Computed values

With r²SCAN+rVV10, we obtain for Li3Zn4GaAl2Si10S10 [C2/m, monoclinic] an E_form of -0.77 eV atom⁻¹. Calculations on MnSiN2 [Pna21] with HSE yield a computed electronic band gap of 3.83 eV. Measurements on it find a band gap of 3.5 eV (powder, diffuse reflectance). With r²SCAN, we obtain for MnGa3Nb11MoO36 [P1, triclinic] a ρ_calc of 5.29 g cm⁻³, an energy above the convex hull of competing phases of 82 meV atom⁻¹ and an E_coh of 6.28 eV atom⁻¹. With r²SCAN, we obtain for YIn2O2 [P-3m1, trigonal] a magnetic moment per atom of 0.00 μB/atom.